Simulation summary

- CdS [Cmmm]: G0W0 with spin-orbit coupling theoretical band gap 1.12 eV; vs experiment: CdS (P63mc): band gap = 2.4 eV (295 K)
- LiGaO2 [Pna21]: HSE06 theoretical band gap 5.09 eV; vs experiment: band gap = 5.6 eV (orthorhombic)
- Li2Cu2Al [R-3m]: r2SCAN theoretical band gap 0.00 eV
- NiAlSi [P3m1]: r2SCAN theoretical band gap 0.00 eV
- marcasite FeS2: HSE06 theoretical band gap 2.23 eV
- SbB4As3O16 [I-4]: an optimally tuned hybrid with spin-orbit coupling theoretical band gap 7.30 eV
- NaAgBeSiS4 [C2221]: HSE06 theoretical band gap 3.68 eV
- perovskite HoGaO3: HSE06 (remark: 4f levels left out) theoretical band gap 5.81 eV
- TmCu3I3Cl3 [C2/m]: r2SCAN (remark: 4f levels left out) theoretical band gap 2.10 eV
- triclinic FeVO4 [P-1]: r2SCAN+U+rVV10 theoretical band gap 2.59 eV; vs experiment: band gap = 2.1 eV (phase I)
- Sr3Ir2O7 [P2/c]: HSE06 theoretical band gap 1.34 eV; vs experiment: Sr3Ir2O7 (tetragonal Ruddlesden-Popper n=2, Ccce): band gap = 0.13 eV (quoted earlier experiment)
- SrAl3 [Cmcm]: r2SCAN theoretical band gap 0.00 eV
- Ca2Y6Th2Sc2C15 [P2/m]: PBEsol theoretical band gap 0.00 eV
- Rb2PaTaO6 [Imma]: HSE06 theoretical band gap 4.07 eV
- Al5SbSi2Te4 [C2/m]: r2SCAN+D4 theoretical band gap 1.02 eV
- ordered GaSb0.25As0.25P0.5 [Pc]: r2SCAN+rVV10 theoretical band gap 1.12 eV
- KVO2(OH)2 [P21]: GW (G0W0@r2SCAN) theoretical band gap 6.62 eV
- CsTa4Te6 [P-1]: r2SCAN+rVV10 theoretical band gap 0.00 eV
- V17Fe3Sb16 [P2/m], non-spin-polarized: r2SCAN theoretical band gap 0.00 eV
- Na4MgMoN4 [I222]: r2SCAN theoretical band gap 2.37 eV
- TiCl2 [P63/mmc]: HSE06 theoretical band gap 1.36 eV
- Ra2Sc5In3O2 [I4/mmm]: r2SCAN theoretical band gap 0.00 eV
- GdCuGe24Si32P5H [P1]: r2SCAN theoretical band gap 0.26 eV
- OsC3O3Cl2 [P31], start: r²SCAN: GW (G0W0@r2SCAN) theoretical band gap 6.30 eV
- ordered Na0.5Li0.5NbTe2 [P-3m1], start: r²SCAN: GW (G0W0@r2SCAN) theoretical band gap 0.83 eV
- NaCoTiO4 [P21/m]: HSE06 theoretical band gap 4.01 eV
- ordered Cs0.5Na0.5InO2 [R-3m]: r2SCANh theoretical band gap 3.61 eV
- Rb3GdSc2O6 [C2/m]: HSE06 theoretical band gap 4.73 eV
- Y3RhC4 [C2/m]: r2SCAN+rVV10 theoretical band gap 0.00 eV
- AgCu3Mo2Te8 [C2]: HSE06 theoretical band gap 0.86 eV
- PbGd15O24 [P1]: HSE06 theoretical band gap 2.46 eV
- Cu6Mg3Zn4Al4Se16 [P1]: HSE06 theoretical band gap 1.86 eV